Calculations on Al2MgS4 in Pnma, No. 62 with r²SCAN+rVV10 yield a G-modulus of 39 GPa and a modulus of elasticity of 100 GPa.
Calculations on Hf3GeN in Cmcm, No. 63 with PBEsol yield a bulk modulus of 182 GPa.
Calculations on Rb2V3O8 in P4bm with HSE06 yield a calculated direct band gap of 2.94 eV.
With r²SCAN, we obtain for Ta4CoBe in P4/mcc a mean atomic volume of 15 Å^3/atom.
Calculations on Ag12HgS6 in R-3 with HSE06 yield a calculated bandgap energy of 1.1 eV.
With r²SCAN, we obtain for the (21-37) surface of Au6Pd in R-3m, No. 166 a work function Φ of 5.1 eV.
With r²SCAN+rVV10, we obtain for BiGeTe3 in P-31m, No. 162 a bulk modulus of 24 GPa.
With r²SCAN, we obtain for CuHg2BS4 in I-4 a mean atomic volume of 19 Å^3/atom.
Calculations on BiInNb6 in Pm-3, No. 200 with r²SCAN yield a theoretical density of 9.64 g/cm3, a signed distance to the hull of all other phases (positive above) of 22 meV/atom, an E_coh of 5.45 eV/atom and a total density of states (TDOS) at EF of 1.42 per eV per atom.
With r²SCAN+rVV10, we obtain for LaGe in Cmcm, No. 63 a total magnetic moment per atom of 0.0 Bohr magnetons per atom.
With r²SCAN+rVV10, we obtain for MoTe in P63/m a theoretical density of 6.83 g/cm3, a signed distance to the hull of all other phases (positive above) of 14 meV/atom and an E_coh of 4.49 eV/atom.
With r²SCAN, we obtain for orthorhombic TcSrO3 a formation energy of -2.4 eV/atom.
With r²SCAN, we obtain for the (110) surface of CdSr in Pm-3m, No. 221 (remark: on (110), C next to Sr, H to Cd and Sr) a r2SCAN activation energy for CH4 dissociation from the gas phase of 1.151 eV and an ETS for CH4 dissociation in r2SCAN of 1.15 eV.
Calculations on kesterite ZnAg2GeS4 in I-4, No. 82 with the study of doping limits (r²SCAN, against HSE06's band edges) yield an n-type doping limit (E_CBM − EF) of 0.55 eV, a p-type pinning energy relative to the VBM of 0.22 eV and a higher of the two doping limits, each measured into the gap from its band edge of 0.55 eV.
With the study of adsorption in HSE06+D4 (starting from r²SCAN+rVV10's structures), we obtain for the (100) surface of SnTe in Pnma, No. 62 an O adsorption energy (HSE06+D4) of 1.90 eV, a S adsorption energy (HSE06+D4) of 0.82 eV and an E_ads(O) − E_ads(S) (HSE06+D4) of 1.073 eV.
With r²SCAN, we obtain for Sc7NbMo12O48 in P1 a mean atomic volume of 18 Å^3/atom.
With r²SCAN, we obtain for the (130) surface of Sc3Rh2Ga9 in Immm (remark: perhaps lowered by a distortion) a surface energy of 1.3 J/m².
With r²SCAN, we obtain for Ca2Ir3Al9 in Cmcm a mean atomic volume of 17 Å^3/atom. As measured, it has a volume of 16.87 Å³/atom (293 K, diffraction).
Calculations on Sn2Sb2Se5 in P-3m1, No. 164 with r²SCAN+rVV10 yield a formation energy of -0.3 eV/atom. When Sn2Sb2Se5 (phase not stated) is measured, the formation enthalpy is -0.3899 eV/atom (298 K, EMF).
With r²SCAN+rVV10, against HSE06's band edges, we obtain for P substituting for S (PS) in ordered Mg0.25Cd0.75S in P-43m, No. 215 an acceptor level above the VBM of 1.24 eV and a deepest defect energy level (above the VBM or below the CBM, whichever is closer) of 1.24 eV.
With r²SCAN, we obtain for the (001) surface of WBa2O5 in Pnma, No. 62 a surface energy of 0.5 J/m².
With r²SCAN, we obtain for Tm3Sb in P42/n, No. 86 a G-modulus of 34 GPa and a modulus of elasticity of 87 GPa.
Calculations on Mg2Cs3F7 in I4/mmm, No. 139 with HSE06 yield a calculated direct band gap of 8.72 eV.
Calculations on the (001) surface of MoNiB2 in Pnma (no spin) with r²SCAN yield a surface energy of 2.2 J/m².